Calculated properties

With HSE06@PBE, we obtain for the (110) surface of Cs2SnBr2I4 (Imm2) (6.9 Å film) a theoretical E_g^dir of 1.685 eV. When Cs2SnBr2I4 (alloy, Fm-3m) is measured, the band gap is 1.4 eV (film, from diffuse reflectance spectra). With PBE, we obtain for O substituting for F (site 5 of 5) in NaCoZr2F11 (No. 12) (dopant: O, 9.09%) a total magnetic moment per cell of 4 μB and a largest atomic spin magnetic moment of 3.044 μB.